Task: estimate the r2SCAN+rVV10 result for a two-dimensional (2D) nanosheet of hexagonal MnS2 in P63mc (2L).
Answer: calculated band gap 0.43 eV
As measured, bulk MnS2 (Pa-3) has a band gap of 2.0 eV (approximate value quoted from Zhou et al.).

Task: estimate the evGW0@r2SCAN result for cubic spinel Zn2GeO4 in Fd-3m.
Answer: calculated band gap 3.97 eV
As measured, Zn2GeO4 (R-3) has a band gap of 4.68 eV.

Q: What does HSE06 give for SnSi6Ge5 in P1?
A: The calculated band gap is 0.81 eV.

Task: estimate the PBEsol result for a (111)-oriented Cu3Au-type Ir3Ti surface (4.4 Å thick film).
Answer: calculated band gap 0.00 eV